Computed values

CaZn2P2 (P-3m1) (temperature: 300) was studied in Boltzmann equation in PET-MAD, on a structure that the potential relaxed and DFT didn't, where its average lattice thermal conductivity at 300 K from the Boltzmann transport equation with a machine-learned potential equals 6.58 W m-1 K-1, its maximum directional lattice thermal conductivity κ$_{lat}$ at T = 300 K (BTE with MLIP force constants) equals 7.23 W m-1 K-1, its lowest principal lattice thermal conductivity (LTC) at 300 K from a phonon BTE calculation with a machine learning potential (MLP) equals 5.28 W m-1 K-1, its lattice thermal conductivity anisotropy ratio κ$_{max}$/κ$_{min}$ at 300 K (BTE, machine-learned potential) equals 1.37, its average lattice thermal conductivity without isotope scattering at 300 K from the Boltzmann transport equation with a machine-learned interatomic potential equals 6.85 W m-1 K-1 and its mean relative phonon linewidth at 300 K (BTE, machine-learning potential) equals 2.20 %. In experiments on CaZn2P2 (P-3m1), the thermal conductivity is 3.3 W/(m K) (295 K, experimental lattice thermal conductivity).
Within DFT (r2SCAN), BaSr$_2$Ta$_2$Si$_2$N$_8$ (Pca2$_1$) (temperature: 300) is found to have a 4ph scattering rate Γ$_{4ph}$ normalised by the total rate for heat-carrying modes at 300 K (BTE with r2SCAN force constants) of 22.9 % and a phonon MFP at 50% of cumulative κ$_L$ at 300 K from the Boltzmann transport equation with r2SCAN of 3.3 nm.
BaMg2Zn4 (I4/mmm) was studied in r²SCAN, for the best-conducting or the mean polarisation, where its ħω_p of the lowest plasmon (most conductive polarisation or polarisation average) equals 11.31 eV.
Ge2As2S7 (Pc) was studied in hybrid DFT (HSE06), where its theoretical smallest valence-to-conduction band separation at the same k-point equals 3.05 eV.
ZnAl$_4$ (R$\bar{3}$m) was studied in DFT (r2SCAN), where its compression modulus equals 92 GPa.
Sr$_3$Ga$_2$Ge$_4$ (P31m) was studied in DFT (r2SCAN), where its G equals 38 GPa and its Young's modulus of elasticity equals 92 GPa.
CsIn$_2$SbAs (Pmmn) was studied in DFT-PBEsol, where its compression modulus equals 21 GPa.
Within r²SCAN+U, ZnPt$_3$O$_7$ (Pmn2$_1$) is found to have a magnetic moment of 0.00 μ_B/atom.
Cu$_2$FeO$_2$(BO$_3$) (P2$_1$/c) was studied in r²SCAN+U, where its magnetic moment equals 0.00 μ_B/atom.
TlNbI$_2$Br$_4$ (P1) was studied in r²SCAN+rVV10, where its G equals 4.1 GPa and its Young's modulus of elasticity equals 11.1 GPa.
Within DFT (r2SCAN), CuSe (F-43m) is found to have an rms electron velocity at the Fermi level of 5.68 10⁵ m/s, an a-axis plasma energy ħω_p of 5.82 eV, an intraband plasma frequency for b-axis polarisation of 5.82 eV and a c-axis plasma energy ħω_p of 5.82 eV.
Within DFT (r2SCAN), LiBa2Mg2Ga5N8 (P2/m) is found to have a formation energy from the elements of -0.72 eV/atom.